Task: estimate the r2SCAN result for BaMg2N4W (I-42m).
Answer: bulk modulus K 107 GPa

Q: What does r2SCAN give for CaGeN2 (Pca21)?
A: The bulk modulus K is 132 GPa.

Task: estimate the r2SCAN result for yttrium oxide fluoride (P4/n).
Answer: bulk modulus K 116 GPa

Task: estimate the r2SCAN result for Al5LiS8 (Pmma).
Answer: bulk modulus K 81 GPa

Q: What does r2SCAN give for BBe16C7 (R3m)?
A: The bulk modulus K is 192 GPa.

Q: What does r2SCAN give for Al10As2Ga2InSb11 (C2)?
A: The bulk modulus K is 57 GPa.

Q: What does r2SCAN+rVV10 give for MgHg2CdTe4 (I-42m)?
A: The bulk modulus K is 42 GPa.

Task: estimate the r2SCAN result for CoO2 (Pa-3).
Answer: bulk modulus K 298 GPa

Task: estimate the r2SCAN result for Ho6MgFeNi8Sb8 (F-43m).
Answer: bulk modulus K 100 GPa

Task: estimate the r2SCAN result for AlNScY2 (P4/mmm).
Answer: bulk modulus K 99 GPa

Experiment gives Li3P (hexagonal Na3As-type, P63/mmc) a bulk modulus of 30 GPa (powder, 300 K, XRD pressure-volume data).
Q: What does r2SCAN+rVV10 give for trilithium phosphide (P63/mmc)?
A: The bulk modulus K is 43 GPa.

Q: What does r2SCAN give for C4Ta3Ti (Pm-3m)?
A: The bulk modulus K is 323 GPa.

Task: estimate the r2SCAN result for AgCsSiTe3 (P213).
Answer: bulk modulus K 10 GPa

Q: What does r2SCAN give for Bi2La (C2/m)?
A: The bulk modulus K is 50 GPa.

Q: What does r2SCAN+rVV10 give for GeHg6S4Te4 (F-43m)?
A: The bulk modulus K is 40 GPa.

Task: estimate the r2SCAN+rVV10 result for CuIn4K3Se8 (P21).
Answer: bulk modulus K 23 GPa

Q: What does r2SCAN give for Ga9Mg3O16 (P-4m2)?
A: The bulk modulus K is 184 GPa.

Q: What does r2SCAN+rVV10 give for KLiNb2Se4 (P-3m1)?
A: The bulk modulus K is 71 GPa.

Q: What does r2SCAN give for Ag4ZnP12 (P21)?
A: The bulk modulus K is 63 GPa.

Q: What does r2SCAN give for LiMgMoN4Y (Pc)?
A: The bulk modulus K is 89 GPa.

Q: What does r2SCAN give for LuO4Sc7 (R3m)?
A: The bulk modulus K is 107 GPa.

Q: What does r2SCAN give for NaMgBr2Cl (Pnma)?
A: The bulk modulus K is 31 GPa.

Task: estimate the PBEsol result for WMo2Tc3Al (P4/mmm).
Answer: bulk modulus K 272 GPa

Q: What does r2SCAN+rVV10 give for AgIr3Rh2Sb4Se6Te2 (P-3)?
A: The bulk modulus K is 122 GPa.

Task: estimate the r2SCAN result for Al2Cs4O5 (Pnma).
Answer: bulk modulus K 39 GPa

Task: estimate the r2SCAN+rVV10 result for Pd5SnTe2 (I4/mmm).
Answer: bulk modulus K 55 GPa

Task: estimate the r2SCAN result for GeNaTe2 (P2/m).
Answer: bulk modulus K 15 GPa

Task: estimate the r2SCAN result for terbium orthoniobate (P2/c).
Answer: bulk modulus K 167 GPa

Task: estimate the r2SCAN+rVV10 result for BaPr3Cu4 (R-3m).
Answer: bulk modulus K 33 GPa

Task: estimate the r2SCAN+rVV10 result for B2MoS4 (P3m1).
Answer: bulk modulus K 58 GPa

Q: What does LDA give for BBe3Pd2 (R-3m)?
A: The bulk modulus K is 216 GPa.

Task: estimate the r2SCAN result for perovskite GaLuO3.
Answer: bulk modulus K 208 GPa